Calculated properties

RPBE predicts that the (01-12) face of ZnSnBiSb (No. 160) has a surface energy of 0.3 J/m².
r2SCANh gives Mg4ZrTi5O16 (Cm) a formation energy of -3.3 eV per atom.
r²SCAN predicts that the (100) face of CsCl-type ScMg has an adsorption energy of OH by r2SCAN of -2.52 eV.
r²SCAN gives the (11-22) face of Nb₂Fe₃Al (No. 194) a surface energy of 2.5 J/m².
HSE predicts that HoAuSeS (No. 156) (remark: 4f levels left out) has a theoretical least direct gap of 1.70 eV.
r²SCAN gives the (0001) face of LiNbN₂ (No. 166) (remark: may be polar) a surface energy of 1.9 J/m².
r²SCAN gives Fe₃GaSn₂ (No. 191) a formation energy of 0.0 eV per atom.
r²SCAN gives the (012) face of AgC₃ON₃ (No. 61) (remark: perhaps lowered by a distortion) a surface energy of 0.2 J/m².
HSE gives BeO (No. 223) a theoretical least direct gap of 7.08 eV. When BeO (wurtzite, P63mc) is measured, the band gap is 10.6 eV.
r2SCANh predicts that NaBa₇Ta₁₆O₄₈ (No. 162) has a volume of 15 Å³ per atom.
r2SCAN+rVV10 gives K₂PbO₂ (No. 2) a formation energy of -1.4 eV per atom.
r²SCAN gives NbNi12Sn3 (P4/mmm) a volume of 12 Å³ per atom.
the study of a defect (r2SCAN+rVV10, along one configuration coordinate) gives a substitutional Mn impurity at the Si site in Cd₂SnSiAs₄ (No. 82) a width of the defect's emission band at half its height, at 300 K of 0.15 eV.
G₀W₀@r2SCAN predicts that Cs₂S₃ (No. 36) (start: r²SCAN) has a least direct gap by G0W0 from r2SCAN of 3.44 eV and an excess of the least direct gap over the band gap by G0W0 from r2SCAN of 0.05 eV.
r²SCAN predicts that the (102) face of RbKCO₃ (No. 14) has a surface energy of 0.3 J/m².
GGA-PBEsol gives Y₂ZrN₃ (No. 164) a density of 6.48 g/cm³, an energy above competing phases of 6 meV/atom and a states at Fermi level of 0.18 per eV per atom.
r²SCAN predicts that the (114) face of Nb₂W₃Mo₄ (No. 139) has a surface energy of 3.3 J/m².
HSE06+D3 gives MgCdTeSe (No. 160) a theoretical band gap of 1.9 eV.
G₀W₀@r2SCAN gives Rb₂SiS₃ (No. 12) a theoretical band gap by G0W0 of 5.16 eV.
r²SCAN gives Sr2Fe2O5 (Fmmm) a formation energy of -2.4 eV per atom. When Sr2Fe2O5 (Ima2) is measured, the formation enthalpy is -509.6 kcal/mol (298 K).
r2SCAN+rVV10 predicts that Sr₃TaO₆ (No. 14) has a shear modulus of 47 GPa and a Young's modulus of 123 GPa.
r2SCAN+rVV10 predicts that Na₂HfSe₃ (No. 12) has a volume of 23 Å³ per atom.
r²SCAN predicts that the (121) surface of ε-Cu3Sn (Pmmn) has a work function of 4.6 eV.
r²SCAN predicts that the (101) surface of BeGeAs2 (I-42d) has a surface energy of 1.0 J/m².
r²SCAN gives CeNiCuGe₂ (No. 129) (remark: the magnetic order is undecided) a largest atomic moment of 0.82 μB, a magnetisation of 0.00 T and a size of the spin polarisation at Fermi level of 0.00 %.
r2SCAN+rVV10 predicts that Ca₂Ni₃O₈ (No. 12) has a volume of 11 Å³ per atom.
r2SCAN's bands and phonons, by Fröhlich's formula gives CaWO4 (I41/a) a Fröhlich coupling α of the more strongly coupled carrier, with r2SCAN's phonons of 5.4.
r2SCAN+rVV10 gives the (111) face of Sc₂SiP (No. 63) a work function of 4.1 eV.
r²SCAN gives Sr₁₆YSc₁₅O₄₀ (No. 8) a volume of 15 Å³ per atom.
r²SCAN predicts that Ag₂Al₅ (No. 166) has a magnetic moment of 0.0 μB per atom.
r2SCAN+rVV10 predicts that the (110) face of chalcopyrite BeSiAs₂ has a surface energy of 1.1 J/m².
BEEF-vdW, on RPBE's structures predicts that the (310) face of Y₃Ge₂ (No. 127) has an adsorption energy of O by BEEF-vdW of -3.85 eV.